Crystal; Space group; System; Functional; Result; observed
B1 manganese(II) oxide; -; H interstitial defect (H_i); r2SCAN+U; "binding energy of an extra hydrogen atom to the host lattice -2.07 eV; effective volume of one added hydrogen atom 8.9 Å³; change in total magnetization of the cell upon insertion of one H atom 1 Bohr magnetons"; -
tantalum vanadium mercury boride Ta3V6Hg2B16; #71; -; DFT (r2SCAN); calculated bandgap 0.0 eV; -
LiCuZn4Al2O8; Pm; -; DFT (r2SCAN); ΔHf -2.1 eV/atom; -
BeGaAlGeN4; #82; -; r2SCAN, at 300 K with vibrations; mean atomic volume at room temperature (r²SCAN, lattice vibrations included) 10.14 A^3/atom; -
intermetallic HfTaRu2(110) slab; #225; -; DFT (r2SCAN); work function Φ 4.5 eV; -
In2Ga13RhO24; P1; -; r2SCANh; calculated bandgap 2.7 eV; -
lanthanum aluminum nitride LaAlN2; #122; -; hybrid DFT (HSE06); average volume per atom 14 A^3/atom; -
Ca3GeSe3S; #160; -; G0W0 with spin-orbit coupling; calculated bandgap 1.7 eV; -
BaAc2Al2TiO9; P63/mmc; -; DFT (r2SCAN); "calculated density 7.63 g/cm3; E_hull (compound itself excluded from the hull) 30 meV/atom; E_coh 6.61 eV/atom"; -
strontium lanthanum aluminum oxide Sr2LaAlO5; #69; -; an estimate of Ce³⁺'s light (r2SCAN+U ΔSCF and a learned potential's force constants, scaled to measurement); estimated photon energy of 5d → 4f emission from trivalent cerium 2.22 eV; -
V2O5 (vanadium pentoxide); #150; -; r2SCAN+D4; ΔHf -2.4 eV/atom; V2O5 (Pmmn): formation enthalpy -373 kcal/mol (298 K)
intermetallic Nd2NiIn(170) slab; #63; without spin polarization; DFT (PBEsol); surface energy 1.0 J m-2; -
NiGa32As32; R3m; interstitial H; the study of a defect (r2SCAN, against HSE06's band edges); defect formation energy (DFE) with EF at the center of the band gap, under defect-favoring growth conditions 1.36 eV; -
akimotoite (MgSiO3); R-3; -; HSE06+D3; average volume per atom 9 A^3/atom; volume 8.75 Å³/atom (diffraction)
Sr2InSbO6; P21/c; (11-2) surface; DFT (r2SCAN); surface energy 1.4 J m-2; -
GeSe (germanium selenide); #40; -; r2SCAN+D4; ΔHf -0.2 eV/atom; GeSe (Pnma): formation enthalpy -50.3 kJ/mol (298.15 K, fluorine combustion calorimetry)
tungsten osmium nitride W2OsN; #187; -; DFT (r2SCAN); average volume per atom 13 A^3/atom; -
monoclinic zinc tungstate; -; -; an optimally tuned hybrid (PBE-based); "tuned fraction of short-range exact exchange 22.3 %; Wannier spread Ω of the orbital used for tuning 1.08 Å²"; -
zirconium beryllium carbide ZrBe2C2; #164; -; DFT (r2SCAN); net magnetic moment μ 0.0 μ_B/atom; -
LiInO2 (lithium indium oxide); #166; -; DFT (r2SCAN); electronic part of the relative permittivity at the r²SCAN level 3.79; -
K3As2; P21; -; r2SCAN+rVV10; ΔHf -0.4 eV/atom; -
rock-salt YTe; Fm-3m; -; r2SCAN+rVV10; "calculated density 6.22 g/cm3; E_coh 4.97 eV/atom; density of states at the Fermi level 0.561 per eV per atom"; -
Mg9Zn3As4Te6; P3m1; -; hybrid DFT (HSE06); calculated min. direct gap 1.62 eV; -
intermetallic MnPtAu; #44; -; DFT (r2SCAN); "calculated density 15.62 g/cm3; E_hull (compound itself excluded from the hull) 90 meV/atom; E_coh 4.51 eV/atom; density of states at the Fermi level 0.29 per eV per atom"; -
nickel palladium indium nitride Ni4Pd2In2N; #123; (111) facet, without spin polarization; DFT (r2SCAN); work function Φ 4.6 eV; -
calcium osmium oxide Ca15OsO16; #123; -; hybrid DFT (HSE06); calculated bandgap 3.2 eV; -
intermetallic NiGa2; #71; -; DFT (r2SCAN); bulk modulus 118 GPa; -
zirconium tantalum carbide Zr2Ta4C5; #12; -; DFT (r2SCAN); bulk modulus 251 GPa; -
Cd2O(CO3); #62; -; hybrid DFT (HSE06); "calculated min. direct gap 3.16 eV; calculated Eg (with SOC) 3.16 eV"; -
Er3Au3Sb4; I-43d; -; DFT (r2SCAN); bulk modulus 90 GPa; -
intermetallic Hf9PdZn3Pb; #194; -; r2SCAN+rVV10; "equilibrium crystal shape (ECS) elongation 1; flatness of the equilibrium crystal habit 1.08; percentage area of the main crystallographic form in the equilibrium habit 38 %; surface energy weighted by Wulff facet area fractions 1.76 J m-2; E_f of a 5 nm nanoparticle 0.167 eV/atom; equilibrium morphology sphericity 0.96"; -
hafnium titanium carbide HfTi3C4; #166; -; DFT (r2SCAN); "G 189 GPa; elastic modulus (E) 455 GPa"; -